B20 cobalt monosilicide, (001) slab, 6.7 Å thick film
functional: MACE-MPA-0 (machine-learned potential)
surface energy: 2.0 J/m²

RhCuAl₄ (#97), (100) slab, 12.1 Å thick film
functional: GGA-PBE
work function: 4.3 eV

HfZrPtS₆, two-dimensional (2D) nanosheet
functional: PBE0@PBE
ionization potential: 7.2 eV

PtNiGeSi, (010) film, about 12 Å thick, with Pd for the outermost Pt
functional: WC
density of states at the Fermi level: 0.509 states/eV per atom

tin(IV) oxide (#186), two-dimensional (2D) nanosheet, 2-layer stack
functional: HSE06@PBE
remark: doubtful
ionization potential: 9.6 eV
measured: SnO2 (rutile, P42/mnm): ionisation energy = 8.5 eV

La₂Si₃O₉ (#176)
functional: PBE+D3
remark: doubtful: it includes the strain energy of another functional's geometry
formation energy: -3.0 eV per atom

Ca2NBr (R-3m), (11-20) surface, 7.3 Å film
functional: GGA-PBEsol
ionization potential: 3.1 eV

Hf₂IrPtSi₂ (#26), neutral point defect Si_Ir, 24-atom supercell
functional: r²SCAN
density of states within about 0.4 eV of the Fermi level: 0.360 states/eV per atom